Calculated properties

1. PbGa4 (space group P4/nbm): MACE-MPA-0 (machine-learned potential) bulk modulus 41 GPa
2. Al1 As1 In2 P2 (space group No. 119): PBEsol bulk modulus 69 GPa
3. pyrophanite (MnTiO₃) (space group No. 148): PBE bulk modulus 159 GPa [lab value: bulk modulus = 170 GPa]
4. half-Heusler HfNiSi: r2SCAN bulk modulus 168 GPa
5. Mn1 Ru3 (space group No. 123): PET-OMat-S (machine-learned potential) bulk modulus 122 GPa
6. In2Ga2P3Sb (space group Cm): SevenNet-l3i5 (machine-learned potential) bulk modulus 56 GPa
7. Mo1 O6 Re1 (space group No. 65): PET-MAD-S 1.6 (machine-learned potential) bulk modulus 177 GPa
8. Al2 Co1 Ru1 (space group No. 225): MACE-MPA-0 (machine-learned potential) bulk modulus 203 GPa
9. Al4 As3 P1 (space group No. 160): GFN1-xTB (tight binding) bulk modulus 68 GPa
10. Al2 Ga3 In1 N6 (space group No. 156): PET-OMAD-S (machine-learned potential) bulk modulus 173 GPa
11. CaCu2S2 (space group I4/mmm): AM05 bulk modulus 83 GPa
12. Ge4 Ti1 V1 (space group No. 22): revPBE bulk modulus 105 GPa
13. CoPd3Ge2Si2 (space group P4mm): PET-OMat-S (machine-learned potential) bulk modulus 146 GPa
14. pyrochlore Lu2Hf2O7 (space group Fd-3m): PBEsol bulk modulus 188 GPa
15. Al1 Ga1 N2 (space group No. 31): PBEsol bulk modulus 196 GPa
16. In2GaAlP4 (space group P3m1): GFN1-xTB (tight binding) bulk modulus 70 GPa